DFT results

LiNbOsSn (#216) by GGA-PBEsol -> Poisson's ratio from the Hill-averaged bulk and shear moduli 0.306, polycrystalline longitudinal elastic wave velocity v_l 5.149 km/s, polycrystalline shear wave velocity 2.722 km/s, elastic-constant Debye temperature T_D 362.8 K
AuPbPr (#186) by PET-OMat-S (machine-learned potential) -> shear modulus (VRH average) 32.62 GPa, polycrystalline Young's modulus (Hill) 83.66 GPa, c11 114.2 GPa, c12 62.60 GPa, c13 36.71 GPa, c33 88.87 GPa
Sb₂SnTe₄ (#166), -1.2% biaxial strain in the (0001) plane by rVV10 -> average volume per atom 33.7 Å³/atom [experiment: unstrained Sb2SnTe4 (R-3m): volume = 31.94 Å³/atom (diffraction)]
AlGa₂In₃Sb₆ (#25) by HSE -> theoretical E_g (direct) 0.665 eV
BiBr₂I₄Na₂Tl (#1) by r²SCAN+D4 -> average high-frequency dielectric constant 4.322, n_avg (long-wavelength limit, mean over directions) 2.079
Ag₂F₆GaIn (#12), on the lattice of Ag2AuGaF6 by r²SCAN+SOC -> theoretical bandgap energy 0.80 eV
Al₂MnS₂Se₂ (#1) by r²SCAN (remark: doubtful) -> electron band mass 1.32 mₑ
BaCd₂LaSn₂ (#164), on the lattice of BaLaAu2Sn2 by PBEsol+SOC -> density of states within about 0.2 eV of the Fermi energy 0.511 states/eV per atom
CdAl2SnO6 (P-3m1) by HSEsol -> theoretical E_g (direct) 0.445 eV
AlAsIn₄N₄ (#44) by SevenNet-l3i5 (machine-learned potential) -> elastic-constant Debye temperature T_D 327.3 K
CaGaLaPd (#216) by rSCAN -> density of states within about 0.2 eV of the Fermi energy 0.718 states/eV per atom, avg. Fermi velocity v_F 4.371 10⁵ m/s
InTeZn₅ (#123) by GGA-PBEsol -> formation enthalpy 0.11 eV/atom
AuPd₃W₂ (#25) by MGGAC -> density of states within about 0.2 eV of the Fermi energy 0.523 states/eV per atom
Ga₃SrZn₂ (#191) by PET-OMat-S (machine-learned potential) (remark: without LO-TO splitting) -> highest Γ-point phonon frequency 204 cm⁻¹
KNa2Sb (Fm-3m) by HSE03 -> theoretical bandgap energy 1.37 eV [experiment: band gap = 1.0 eV]
PbRh₁₀Sn (#12) by BLYP -> density of states within about 0.4 eV of the Fermi energy 1.490 states/eV per atom
Hg₂P₄SiSn (#82) by LDA -> formation enthalpy -0.05 eV/atom
Ti₃VW₂ (#123) by r²SCAN (remark: not the ground state; doubtful; without LO-TO splitting) -> highest Γ-point phonon frequency 253 cm⁻¹
Ge2P2Te5 (P-3m1) by LDA -> c44 39.58 GPa, Poisson's ratio from the Hill-averaged bulk and shear moduli 0.214
AlIn₂O₂Se₂ (#12) by r²SCAN (remark: without LO-TO splitting) -> highest Γ-point phonon frequency 599 cm⁻¹
Ba₂Ge₄Pt₂SbSn (#38) by HSE03+SOC -> theoretical bandgap energy 0.00 eV
Ag₂HgS₃SiTe (#8) by rev-vdW-DF2 -> average volume per atom 24.5 Å³/atom
As₂Ca₂CsK (#99) by PET-OMAD-S+D3(BJ) (machine-learned potential) -> average volume per atom 32.2 Å³/atom
KS₂Sb (#164) by HSE -> theoretical bandgap energy 1.26 eV [experiment: KS2Sb (C2/c): band gap = 1.67 eV (polycrystal, 300 K, database entry flagged as not calculated)]
Mg2Cd4SeTe5 (P3m1) by revPBE0 -> theoretical bandgap energy 2.18 eV
BiCl₆Li (#149) by HISS+SOC -> theoretical E_g (direct) 2.443 eV
Ag8Al (I4/mmm) by HSE (remark: without LO-TO splitting) -> highest Γ-point phonon frequency 183 cm⁻¹
AuLuO₂ (#194) by PBE0+SOC -> theoretical E_g (direct) 3.942 eV
F₆RbTc (#225), +3% biaxial strain in the (110) plane by r²SCAN -> total energy per atom referenced to zero strain 2.314 meV atom⁻¹, mean in-plane stress σ_∥ (positive = tensile) 0.429 GPa
Cl₆GaPbTl (#143) by GGA-PBEsol -> c11 35.91 GPa, c12 17.81 GPa, c13 -3.46 GPa, c33 -4.36 GPa, c44 2.34 GPa
MgPtSi (P4/nmm) by LDA -> formation enthalpy -0.54 eV/atom
Bi₂PbS₄ (#166) by r²SCAN+rVV10+SOC -> average volume per atom 26.0 Å³/atom [experiment: Bi2PbS4 (Pnma): volume = 25.19 Å³/atom (diffraction)]